Calculated properties

compound  space group  case  method  remark  result  experiment
tetragonal WSi2  I4/mmm  -  GGA-PBEsol  -  formation enthalpy -0.44 eV atom⁻¹  formation enthalpy -92 kJ/mol (MoSi2-type, C11b, 298 K)
HfPtS4  P2/m  -  HSE03  -  calculated bandgap 1.19 eV  -
GeCuPF  P4/mmm  -  PET-MAD-S 1.6 (machine-learned potential)  -  lowest q = 0 optical phonon frequency ν_opt (minus sign if imaginary) -201.9 cm-1  -
Os  P63/mmc  -  r²SCAN  -  N(E) within ~0.2 eV of EF 0.578 states/eV per atom; ⟨vF⟩ 8.158 10⁵ m/s  -
zinc-blende Sn0.5Ge0.5  -  P = 1.5 GPa  GFN1-xTB (tight binding)  without LO-TO splitting  highest-frequency Γ mode without LO–TO splitting 237 cm-1  -
HgBr2  P42/nmc  -3% (001) biaxial strain, out-of-plane dimension fixed  PET-MAD-S 1.6+D3(BJ) (machine-learned potential)  without LO-TO splitting  highest-frequency Γ mode without LO–TO splitting 176 cm-1  -
ordered AlAs0.5Sb0.5  R3m  +1.5% biaxial strain parallel to (0001)  GGA-PBE  -  average volume per atom 27.4 Å3/atom  -
ordered Sn0.5Si1.5GeC  Pmm2  ε = +1.5% along [010], all other strain components zero  GGA-PBEsol  -  average nearest-neighbour interatomic distance 2.080 angstrom; minimum distance from Ge to its nearest neighbors 2.372 angstrom; distance from germanium to the furthest atom in its first coordination sphere 2.447 angstrom  -
CuNbO3  R-3c  -1% uniaxial strain along [11-20]  SevenNet-l3i5 (machine-learned potential)  -  E(ε) − E(0) 0.463 meV atom⁻¹; tension-positive uniaxial stress -1.276 GPa  -
ordered Zr0.25Ti0.75Si  Cmc21  +3% biaxial strain parallel to (100)  r²SCAN  -  distance from zirconium to the furthest atom in its first coordination sphere 2.933 angstrom; strain component in the direction normal to (100) -2.105 %  -
OsSi  Pm-3m  -  MACE-MPA-0 (machine-learned potential)  -  average volume per atom 12.8 Å3/atom  OsSi (P213): volume 13.22 Å³/atom (diffraction)
PbTi2SiO8  P3m1  -  GGA-PBEsol  doubtful  hole conductivity effective mass (directional harmonic mean) 2.517 m0  -
CuPS2  Amm2  -  GGA-PBE  doubtful: it includes the strain energy of another functional's geometry  formation enthalpy 0.21 eV atom⁻¹  -
BaSr2Sn3O9  P4/mmm  ε = +2.4% along [110], all other strain components zero  mBJ  -  calculated bandgap 2.23 eV  -
WCoNiPdSi8  R3m  -  GGA-PBE  -  N(E) within ~0.4 eV of EF 0.307 states/eV per atom  -
ordered Sn0.5Si0.5C  P3m1  -  PET-MAD-S 1.6 (machine-learned potential)  -  average volume per atom 13.2 Å3/atom  -